DFT results

RhPb2 (space group I4/mcm, tetragonal); r2SCAN; atomic volume: 22 A^3/atom; vs measured: volume 21.64 Å³/atom (diffraction)
Ag2HgGeSeS3 (space group Cm, monoclinic); r2SCAN+rVV10; atomic volume: 23 A^3/atom
nevskite (BiSe) (space group P-3m1); r2SCAN+rVV10; atomic volume: 30 A^3/atom; vs measured: BiSe (Fm-3m): volume 26.87 Å³/atom (diffraction)
GaAl3N4 (space group Pm); HSE06; atomic volume: 11 A^3/atom
Sb5S8 (space group F-43m, cubic); r2SCAN+rVV10; atomic volume: 28 A^3/atom
Ca2ZnSi (space group P21/m, monoclinic); r2SCAN; atomic volume: 25 A^3/atom
KNdPdO3 (space group C2/m, monoclinic); HSE06; atomic volume: 16 A^3/atom; vs measured: volume 15.45 Å³/atom (294 K, diffraction)
spinel cadmium cobaltite; r2SCAN+U; atomic volume: 10 A^3/atom
Sr2FeAl3O8 (space group P21, monoclinic); r2SCAN; atomic volume: 14 A^3/atom
LuAsO4 (lutetium orthoarsenate) (space group I41/amd, tetragonal); HSE06; atomic volume: 13 A^3/atom; vs measured: volume 12.53 Å³/atom (diffraction)
ZrNbSb (space group I4/mmm); r2SCAN; atomic volume: 21 A^3/atom
chalcopyrite BeSnAs2 (space group I-42d, tetragonal); HSE06+D3; atomic volume: 21 A^3/atom
Pd5Se4 (space group I4/m, tetragonal); r2SCAN; atomic volume: 19 A^3/atom
Sr3Pd2Au3 (space group Cmcm, orthorhombic); r2SCAN; atomic volume: 26 A^3/atom
La4Bi2O (space group I4/mmm); r2SCAN; atomic volume: 30 A^3/atom
normal spinel dimagnesium titanate; r2SCAN+U; atomic volume: 11 A^3/atom
Ti2Mo (space group I4/mmm, tetragonal); r2SCAN; atomic volume: 17 A^3/atom
Ag2GaBS4 (space group I-4); r2SCAN0; atomic volume: 19 A^3/atom
CuGaSeS (space group Cc, monoclinic); r2SCAN; atomic volume: 20 A^3/atom
chalcopyrite AgAlS2 (space group I-42d); r2SCAN; atomic volume: 21 A^3/atom; vs measured: volume 20.80 Å³/atom (diffraction)
alpha-quartz-type GaAsO4 (space group P3121); r2SCANh; atomic volume: 14 A^3/atom; vs measured: volume 13.63 Å³/atom (293 K, diffraction)
Na3MoN3 (space group Cc); HSE06; atomic volume: 15 A^3/atom
MgCd2Se3 (space group Imm2, orthorhombic); r2SCAN; atomic volume: 28 A^3/atom
Sc4CoPd3 (space group Im-3m, cubic); r2SCAN; atomic volume: 17 A^3/atom
ThCu2P2 (space group P-3m1); HSE06; atomic volume: 18 A^3/atom; vs measured: volume 18.18 Å³/atom (diffraction)
ZnBe2Se3 (space group Cmc21, orthorhombic); r2SCAN+rVV10; atomic volume: 19 A^3/atom
Ho3ScO6 (space group R-3, rhombohedral); r2SCAN; atomic volume: 14 A^3/atom
BaS3 (barium trisulfide) (space group Aea2, orthorhombic); r2SCAN+rVV10; atomic volume: 28 A^3/atom; vs measured: BaS3 (P21212): volume 24.16 Å³/atom (diffraction)
LiFeGe2O6 (space group C2/c, monoclinic); r2SCAN+U; atomic volume: 11 A^3/atom; vs measured: LiFeGe2O6 (P21/c): volume 11.13 Å³/atom (diffraction)
Y2O2(O2) (space group C2/m, monoclinic); r2SCANh; atomic volume: 13 A^3/atom; vs measured: Y2O2(O2) (P21/c): volume 17.16 Å³/atom (diffraction)
SrZn2O3 (space group Cmc21, orthorhombic); r2SCAN; atomic volume: 14 A^3/atom
Ho3Pd2Ga9 (space group Immm, orthorhombic); r2SCAN; atomic volume: 18 A^3/atom